First-principles data

formula & space group & case & functional & volume [Å³/atom] & measured \\
\hline
Al2SiO5 & Cmcm & - & DFT-HSE06 & 9.2 & Al2SiO5 (P-1): volume 9.13 Å³/atom (diffraction) \\
Ba4Sb2Te & I-42d & - & r²SCAN+rVV10 & 40.7 & - \\
SrCoMnN2 & P2/c & - & DFT-r2SCAN & 13.5 & - \\
Li2Ti2VN5 & Ama2 & - & DFT-r2SCAN & 9.6 & - \\
Nb3Se2 & I4/mmm & - & r²SCAN+rVV10 & 19.6 & - \\
ZnGeO2 & P212121 & - & DFT-r2SCAN & 14.5 & - \\
MnFeSi5 & Cmmm & - & DFT-r2SCAN & 13.1 & - \\
Zr2W3Mn & P63/mmc & - & DFT-r2SCAN & 17.8 & - \\
LaY2P3 & P-3m1 & - & r²SCAN+rVV10 & 24.3 & - \\
NiSc2SbO6 & R-3 & - & r²SCAN+U+rVV10 & 12.4 & - \\
Ti3Co5B2 & P4/mbm & - & DFT-r2SCAN & 10.8 & volume 10.95 Å³/atom (diffraction) \\
Zn2W3O8 & R3m & non-spin-polarized & DFT-r2SCAN & 11.5 & - \\
In2SbTe5 & P-3m1 & - & r²SCAN+rVV10 & 34.5 & - \\
CoMnO2(BO3) & P21/c & - & r²SCAN+U & 9.1 & - \\
CaNi4Si4 & I4/m & - & DFT-r2SCAN & 14.5 & - \\
cubic argentous oxide & - & - & r²SCAN+rVV10 & 17.6 & volume 17.98 Å³/atom (diffraction) \\